Q: What does DFT (PBEsol) give for ordered Ta₀.₇₅Nb₀.₂₅N (Pmm2, no. 25)?
A: The density of states N(E) averaged over approximately E_F ± 0.2 eV is 0.046 states/eV per atom.

Q: What does DFT (PBE) give for ordered Hf₀.₂Ti₀.₈Se₂ (P3̄m1, no. 164) (biaxial ε_∥ = +1.5%, (0001) plane)?
A: The density of states N(E) averaged over approximately E_F ± 0.4 eV is 0.288 states/eV per atom.

Q: What does DFT (PBE) give for Ru₂HgSi (P4/mmm, no. 123) ([110] axis strained by +2.4%, remaining dimensions unchanged)?
A: The theoretical band gap is 0.00 eV.

Q: What does DFT (PBEsol) give for CuAl5 (Pmmn) (at 3 GPa)?
A: The density of states N(E) averaged over approximately E_F ± 0.4 eV is 0.387 states/eV per atom.

Q: What does PET-MAD-S 1.6 (machine-learned potential) give for enargite Cu₃AsS₄ (biaxial ε_∥ = +1.6%, (001) plane)?
A: The strain energy is 4.676 meV atom⁻¹ and the average in-plane stress (tensile positive) is 2.478 GPa.

When Bi2Te3 (R-3m) is measured, the shear modulus is 18 GPa (polycrystal, 300 K, resonant ultrasound), the Young's modulus is 32.4 GPa (single crystal, bulk, nanoindentation), the C11 is 68.5 GPa (280 K, ultrasound), the C12 is 21.77 GPa (single crystal, 300 K), the C13 is 27.04 GPa (single crystal, 300 K) and the C33 is 47.68 GPa (single crystal, 300 K).
Q: What does PET-MAD-S 1.6+D3(BJ) (machine-learned potential) give for dibismuth tritelluride (R3̄m, no. 166)?
A: The VRH shear modulus G is 15.73 GPa, the Hill-averaged Young's modulus is 39.79 GPa, the elastic stiffness coefficient c11 is 56.44 GPa, the elastic stiffness coefficient c12 is 16.78 GPa, the elastic stiffness coefficient c13 is 19.09 GPa and the elastic stiffness coefficient c33 is 36.05 GPa.

Task: estimate the PW91 result for ordered Zr₀.₂₅Ti₀.₇₅Si (Pmm2, no. 25).
Answer: density of states N(E) averaged over approximately E_F ± 0.2 eV 0.479 states/eV per atom

Q: What does RPBE give for a nanosheet of chromic chloride (cell parameters taken from CrBr₃)?
A: The IP is 6.89 eV.

Experimentally, MnTe (NiAs type, P63/mmc) has an ordered moment of 5 μB (for Mn).
Task: estimate the hybrid DFT (HSE06) result for MnTe (Fm-3m) (spins ferromagnetic).
Answer: highest spin moment of any atom 4.480 Bohr magnetons

Task: estimate the DFT (LDA) result for MoSeTe (P6̄m2, no. 187) (biaxial ε_∥ = -3%, (0001) plane).
Answer: lowest zone-center optical phonon frequency (negative if imaginary) 31.29 cm^-1

Task: estimate the hybrid DFT (HSE06) result for PbCdS₂ (R3̄m, no. 166).
Answer: theoretical direct band gap 1.753 eV

Q: What does MACE-MPA-0+D3(BJ) (machine-learned potential) give for ordered Mg₀.₆Cd₀.₄O (Immm, no. 71) (biaxial ε_∥ = +2%, (001) plane)?
A: The atomic volume is 11.2 Å³ per atom.

Q: What does DFT (r2SCAN) give for NiPtGeSi (Pmn2₁, no. 31)?
A: The atomic volume is 14.3 Å³ per atom.

Task: estimate the optB88-vdW result for KH₂PO₃S (Cm, no. 8) (+1% biaxial strain in (010), no Poisson relaxation).
Answer: m_e* 0.46 m₀

Q: What does PBE+D4 give for LuGaO₃ (Cm, no. 8)?
A: The E_f is -2.55 eV atom⁻¹.

Task: estimate the RPBE result for ordered Sn₁.₅Ge₁.₅N₄ (C2, no. 5) (uniaxial strain ε = +1% along [100]).
Answer: m_e* 0.12 m₀